Computed values

RbNaSe in P4/nmm | r2SCAN meta-GGA | lattice constant a: 4.870 Å | lattice constant c: 7.856 Å | density: 3.341 g/cm³ | mean distance to the nearest neighbour: 3.116 Å
Pb5S4Te in R-3m | PET-OMat-S (machine-learned potential) | shear modulus (Hill average): 25.18 GPa | Young's modulus (Hill average): 64.12 GPa | elastic constant C11: 79.71 GPa | elastic constant C12: 27.15 GPa | elastic constant C13: 36.34 GPa | elastic constant C33: 65.42 GPa
ZnPd<sub>5</sub>V in P4/mmm | r2SCAN meta-GGA | volume: 15.1 Å³/atom
CuRu<sub>2</sub> in P-6m2, on the lattice of Ru2Rh | DFT (PBEsol) (remark: without LO-TO splitting) | top optical phonon: 273 cm-1
Fe<sub>2</sub>RuIrSr<sub>2</sub>Ge<sub>4</sub> in C222 | r2SCAN meta-GGA | volume: 18.8 Å³/atom
Pt<sub>5</sub>Ta in P2/m | HSE06 hybrid DFT | density of states within about 0.4 eV of the Fermi level: 0.543 states/eV per atom
Zn<sub>3</sub>Mg<sub>2</sub>STe<sub>4</sub> in R3m | PET-MAD-S 1.6 (machine-learned potential) | volume: 28.5 Å³/atom
Sn<sub>2</sub>HgPbSe<sub>4</sub> in Pmmm | HSE06 hybrid DFT (remark: doubtful: it includes the strain energy of another functional's geometry) | energy of formation: -0.37 eV/atom
TaZr2 in I4/mmm | r2SCAN meta-GGA | density: 9.185 g/cm³ | mean distance to the nearest neighbour: 3.012 Å | lattice constant a: 3.012 Å | lattice constant c: 14.48 Å | mean distance from the Ta site to its 12 nearest neighbours: 3.046 Å
SrPtGa3 in I4mm | r2SCAN meta-GGA | resistivity from phonons at 300 K (in the basal plane): 16.74 μΩ cm | resistivity from phonons at 300 K (along c): 23.00 μΩ cm | electron-phonon coupling constant λ: 0.524 | electrons' mean free path at 300 K: 7.558 nm
Y4InAl in P-6m2, on the lattice of Sc4InAl | HSE06 hybrid DFT (remark: without LO-TO splitting) | top optical phonon: 317 cm-1
Ba2PdCu in Amm2 | DFT (PBEsol) | energy of formation: -0.26 eV/atom
CdNi<sub>4</sub>Nd in F-43m | DFT (PBEsol) | energy of formation: -0.29 eV/atom
ZnBaO<sub>2</sub> in Cmcm, +1% biaxial strain in the (010) plane | r2SCAN meta-GGA | volume: 15.7 Å³/atom; vs experiment: unstrained ZnBaO2 (P3121): volume 17.00 Å³/atom (diffraction)
In<sub>2</sub>PSb in R3m | DFT (PBEsol) | volume: 29.8 Å³/atom
wurtzite ZnS in P6<sub>3</sub>mc, -1.2% uniaxial strain along [11-20] | PET-MAD-S 1.6 (machine-learned potential) | energy relative to the unstrained cell: 0.842 meV/atom | uniaxial stress, positive in tension: -1.139 GPa
MgHg3SeTe3 in R3m | optB88-vdW (remark: doubtful: it includes the strain energy of another functional's geometry) | energy of formation: -0.30 eV/atom
TlLaS<sub>2</sub> in R3m | vdW-DF2 | mean electron mass: 2.74 m_e
Ni<sub>2</sub>WTa<sub>3</sub> in Fmm2 | MACE-MPA-0 (machine-learned potential) | shear modulus (Hill average): 70.23 GPa | Young's modulus (Hill average): 193.0 GPa | highest zone-centre vibration of the computed cell: 243.2 cm⁻¹ | energy of mixing from W2Ni and Ta2Ni in the I4/mcm structure: -24.06 meV/atom | Poisson's ratio (Hill average): 0.374 | longitudinal speed of sound in a polycrystal: 4.772 km/s
YLaLiNaTe<sub>4</sub> in P2/m | r2SCAN meta-GGA | energy of formation: -1.60 eV/atom
WMoGa<sub>2</sub>O<sub>8</sub>F<sub>2</sub> in P-4m2, -1.6% uniaxial strain along [100] | HSE06 hybrid DFT | lattice constant c: 4.111 Å | density: 5.239 g/cm³ | mean distance to the nearest neighbour: 1.794 Å | shortest distance from F to its first shell of neighbours: 1.895 Å | longest distance from F to its first shell of neighbours: 2.216 Å | mean transverse strain: 0.992 %
NiCoLaB<sub>2</sub> in I-4m2 | WC | density of states within about 0.2 eV of the Fermi level: 0.452 states/eV per atom
Zn<sub>5</sub>Si in P-62m, on the lattice of Cu5Si | r2SCAN meta-GGA | Drude plasma energy (mean over directions): 9.908 eV | Drude plasma energy (in the basal plane): 9.527 eV | Drude plasma energy (along c): 10.63 eV | resistivity times mean free path, ρλ (mean over directions): 6.410 10⁻¹⁶ Ω m² | resistivity times mean free path, ρλ (in the basal plane): 6.787 10⁻¹⁶ Ω m² | resistivity times mean free path, ρλ (along c): 5.770 10⁻¹⁶ Ω m²
Zn<sub>2</sub>LaGe<sub>2</sub> in P-3m1 | HSE06 hybrid DFT | volume: 22.3 Å³/atom